compound  symmetry  case  experimental value  theory  calculated band gap E_g [eV]
Cs2Tl3Cl5  C2/m  (100) surface, 20.0 Å film  -  DFT (PBEsol)  2.80
Mg2Si  P4/nmm  (100) surface, 6.2 Å film  bulk Mg2Si (antifluorite, Fm-3m): band gap 0.77 eV (0 K)  BLYP  0.00
LaRhSn2(001) surface  Cmcm  9.2 Å film  -  rev-vdW-DF2  0.00
Cs2SnBrI3  Immm  -  -  AM05  1.03
BaPtGe3(100) surface  I4mm  4.6 Å film  -  BEEF-vdW  0.00
BaC2  C2/c  -  -  HSE06 hybrid DFT  3.26
ordered Si0.5Ge0.5(001) surface  P4122  9.7 Å film, hydrogen-capped  Si0.5Ge0.5 (alloy, amorphous): optical gap 1.45 eV (film, hydrogenated a-Si,Ge:H, about 50 at.% Ge, glow discharge, Tauc plot)  HSE06 hybrid DFT  1.92
In2Te(110) surface  C2/m  8.2 Å film  -  mBEEF  0.26
La2MnReIn10  I4/mmm  -  -  PBEsol+DMFT  0.00
ordered PbSe0.5Te0.5(11-20) surface  R3m  6.5 Å film  bulk PbSe0.5Te0.5 (alloy, Fm-3m): band gap 0.3 eV (300 K, optical gap)  r2SCAN meta-GGA  1.21
LaIr2PdAl4(10-10) surface  R-3m  4.9 Å film  -  BLYP  0.00
V2PdAg  C2/m  -  -  optPBE-vdW  0.00
Ir3Co4  R3m  (11-20) surface, 3.9 Å film  -  DFT (PBEsol)  0.00
beta-vanadium pentoxide  -  -  V2O5 (Pmmn): band gap 2.17 eV  DD-r²SCANH  3.23
FePtCu2(100) surface  I-4m2  3.7 Å film  -  PBEsol+DMFT  0.00
Zr2AuC  Cmcm  -  -  MVS  0.00
RuIrCo3  -  slab model of the (010) surface, about 7 Å thick (on the ordered crystal's own axes)  -  r2SCAN meta-GGA  0.00
CaRhSi(100) surface  P4/nmm  4.1 Å film  -  DFT (PBEsol)  0.00
VPd2NiGe2  P21/m  -  -  PBEsol+DMFT  0.00
Mg5Zn(11-20) surface  P-6m2  4.7 Å film  -  HSE06 hybrid DFT  0.00
SrMnF6  R-3m  -  -  PBEsol+DMFT  3.33
Sr2SbBr  -  slab model of the (001) surface, about 10 Å thick ({100} on the underlying cubic axes), with P for the outermost Sb  -  GW (G0W0@r²SCAN)  2.53
CaPdAg  Imma  -  -  HSE06 hybrid DFT  0.00
Ti2RhPtAg2Al2  P-4m2  -  -  HISS+SOC  0.00
ScHf2Zr3N6  C2/m  (010) surface, 4.8 Å film  -  HSE06 hybrid DFT  0.00
KAg3ZrSe3S  R3m  -  -  HSE06 hybrid DFT  2.11
BaCaZnBi2(100) surface  Cmc21  7.1 Å film  -  HSE06 hybrid DFT  0.62
BaMgAu  -  slab model of the (101) surface, about 12 Å thick (on the ordered crystal's own axes), with Ge for the outermost Au  -  r2SCAN meta-GGA  0.00
ZnCdSn2Sb4  I-4  -  -  DFT-LDA  0.00
Rb2ZrBr6  -  slab model of the (111) surface, about 12 Å thick (on the ordered crystal's own axes), with K for the outermost Rb  -  HISS  4.47
Ba2Se3(110) surface  I41md  10.7 Å film  -  HSE06 hybrid DFT  2.05
La3Pd  Cmcm  -  -  HSE06 hybrid DFT  0.00